Simulation summary

DFT (PBEsol) gives ordered Cs0.5Rb0.5O (C2221) (C2 atomic arrangement with 75% mixed pairs) a volume of 23.5 Å³ per atom.
DFT (r2SCAN) predicts that Ta4W3Ru (Pmmm) has a volume of 16.6 Å³ per atom.
HSE06+D3 gives CAl4Cl6O (R3m) a volume of 27.4 Å³ per atom.
Stillinger-Weber (force field) gives CdHg4SeTe4 (Imm2) (-1% (001) biaxial strain) a volume of 32.2 Å³ per atom.
rev-vdW-DF2 predicts that CTe2 (Cmce) has a volume of 32.3 Å³ per atom.
hybrid DFT (HSE06) gives the Rh-Co-Pt-Al compound Rh2CoPtAl4 (R-3m) a volume of 13.2 Å³ per atom.
hybrid DFT (HSE06) gives the Zr-W compound Zr3W2 (I4/mmm) (uniaxially strained by +1.6% along [001]) a volume of 20.1 Å³ per atom.
HSE06+D3 predicts that elemental fluorine (R-3m) (pressurized to 6 GPa) (remark: doubtful: two programs disagree under rVV10) has a volume of 11.3 Å³ per atom.
DFT (r2SCAN) predicts that Si3Ge5O16 (P1) (at 3 GPa) has a volume of 12.1 Å³ per atom.
DFT (LDA) gives 8H-carborundum (P63mc) (-2.4% (11-20) biaxial strain) a volume of 9.9 Å³ per atom. Experimentally, unstrained SiC (8-layer polytype, P63mc) has a volume of 10.34 Å³/atom (diffraction).
DFT (PBEsol) gives ordered Hg0.6Zn0.4S (Cm) a volume of 22.7 Å³ per atom.
DFT (r2SCAN) gives ordered Sc4.5Al1.5N (P-3m1) (pressurized to 8 GPa) a volume of 17.3 Å³ per atom.
DFT (r2SCAN) gives the zinc nitride ZnN6 (C2) a volume of 13.9 Å³ per atom.
DFT (r2SCAN) predicts that La3CuGeS7 (P63) has a volume of 22.9 Å³ per atom. In the lab, La3CuGeS7 (P63) shows a volume of 22.41 Å³/atom (296 K, diffraction).
HSE06+D3(BJ) predicts that C10H6B2F4N4 (C2/m) (pressurized to 2 GPa) has a volume of 9.5 Å³ per atom. Experiment gives C10H6B2F4N4 (C2/m) at ambient pressure a volume of 10.73 Å³/atom (150 K, diffraction).
DFT (PBEsol) predicts that Sc3VRu4 (R-3m) (-1.5% biaxial strain in the (0001) plane) has a volume of 14.9 Å³ per atom.
BEEF-vdW predicts that rutile VO2 (P42/mnm) has a volume of 10.1 Å³ per atom. As measured, it has a volume of 9.77 Å³/atom (diffraction).
hybrid DFT (HSE06) predicts that Sn3Ge3Se5Te (P4mm) has a volume of 26.0 Å³ per atom.
PBEsol+D3(BJ)+SOC predicts that C3H12InN (R3m) (pressurized to 3 GPa) has a volume of 8.0 Å³ per atom.
DFT (PBEsol) predicts that Fe5B2Si (I4/mcm) (pressurized to 12 GPa) has a volume of 9.0 Å³ per atom.
DFT (PBEsol) gives Ti3Sn (Cmcm) a volume of 17.3 Å³ per atom.
hybrid DFT (HSE06) predicts that Mg4SSe3 (Amm2) has a volume of 25.3 Å³ per atom.
HSE12s gives titanium monosilicide (Pm-3m) a volume of 14.7 Å³ per atom.
SevenNet-0 (machine-learned potential) predicts that NaCdPS4 (I-4) has a volume of 27.4 Å³ per atom.